## Al5Co2Ru3 (R-3m, rhombohedral), external pressure of 12 GPa
LDA results
electronic density of states near the Fermi level (within about 0.2 eV): 0.608 states/eV per atom

## Fe2Cd2Ge2N (C2/m, monoclinic)
r2SCAN results
electronic density of states near the Fermi level (within about 0.2 eV): 0.428 states/eV per atom

## Al6NiRu3 (Amm2, orthorhombic)
PBEsol+DMFT results
maximum long-time d-shell magnetic moment in the paramagnetic phase: 0.121 μB
largest unscreened (instantaneous) d-shell local moment: 1.368 μB
effective mass enhancement: 1.149

## Al2V2FeMn3 (Fmmm, orthorhombic)
PBEsol+SOC results
remark: doubtful
net magnetization: 0.36 Bohr magnetons per atom

## In4Al3N7 (R3m)
HSE06 results
E_form: -0.26 eV atom⁻¹

## AlInTe2 (Cm, monoclinic), under uniaxial strain of +1.5% in the [100] direction
HSE06 results
largest In–ligand distance in the first coordination shell: 4.248 Å
mean transverse strain ε_trans: -0.488 %

## Zn6Te5O (I222, orthorhombic)
HSE06 results
calculated electronic band gap: 0.38 eV

## Al3CoW4 (Cm, monoclinic), constrained to the Ti4CoAl3 lattice
HSE06 results
electronic density of states near the Fermi level (within about 0.2 eV): 0.337 states/eV per atom
degree of spin polarisation around EF: 11.85 %
maximum spin magnetic moment on a single atom: 1.969 μB

## GaSc2F9 (P-3m1, trigonal), under uniaxial strain of -2.4% in the [0001] direction
GLLB-SC results
remark: doubtful
reciprocal of the direction-averaged inverse hole effective mass: 1.317 m₀

## K2GeBr3Cl2I (Cm, monoclinic)
PBEsol results
conduction-band effective mass: 0.57 m₀

## VPO5 (P42/mbc, tetragonal), under uniaxial strain of +1% in the [001] direction
r2SCAN+D3(BJ) results
reciprocal of the direction-averaged inverse hole effective mass: 4.638 m₀

## Ag4Ge2S4TeSe (Cm), +1% biaxial strain in the (001) plane
PBEsol results
V/N: 23.8 Å³ per atom

## Ta2ZrSe4Te2 (P3m1, trigonal)
rev-vdW-DF2 results
electronic density of states near the Fermi level (within about 0.2 eV): 0.584 states/eV per atom

## ZnS (P63mc), +0.75% uniaxial strain along [1-100]
r2SCAN results
strain energy Es: 0.359 meV atom⁻¹
stress along the uniaxial loading direction (positive for tension): 0.848 GPa

## SnSr2O4 (P42/ncm, tetragonal)
PBEsol results
calculated electronic band gap: 2.87 eV
experiment: SnSr2O4 (Cmce): optical gap 4.6 eV (roughly, at an unstated temperature, by optical absorption)

## PtTlAsO6 (P312, trigonal)
MACE-MPA-0 (machine-learned potential) results
E_form: -0.99 eV atom⁻¹

## AgCuZn4 (C2/m)
r2SCAN+SOC results
electronic density of states near the Fermi level (within about 0.2 eV): 0.200 states/eV per atom

## PdNiY2As2 (Pmc21, orthorhombic), under uniaxial strain of -0.8% in the [010] direction
HSE06 results
calculated electronic band gap: 0.00 eV

## BiFeO4 (I41md, tetragonal)
TPSS results
electronic density of states near the Fermi level (within about 0.4 eV): 0.157 states/eV per atom
degree of spin polarisation around EF: -34.12 %
maximum spin magnetic moment on a single atom: 2.718 μB

## C12H24MnN6O2S4 (P21/c, monoclinic)
r2SCAN+D3(BJ) results
remark: without LO-TO splitting
highest Γ-point phonon frequency: 3523 cm-1

## Al3Sc9N2 (P-3m1, trigonal)
HSE06 results
calculated electronic band gap: 0.00 eV

## CdBe4Se5 (P3m1, trigonal)
SevenNet-0 (machine-learned potential) results
G_Hill: 27.50 GPa
Hill Young's modulus EH: 71.83 GPa
elastic stiffness coefficient c11: 97.95 GPa
elastic stiffness coefficient c12: 38.78 GPa
elastic stiffness coefficient c13: 39.01 GPa
elastic stiffness coefficient c33: 130.2 GPa

## NbTaB4 (Cmmm, orthorhombic)
LDA results
remark: doubtful: it includes the strain energy of another functional's geometry
total-energy difference E − E(ordered P6/mmm): -0.508 meV atom⁻¹

## CuAuRb2Se2 (C2/m, monoclinic)
SG4 results
V/N: 34.1 Å³ per atom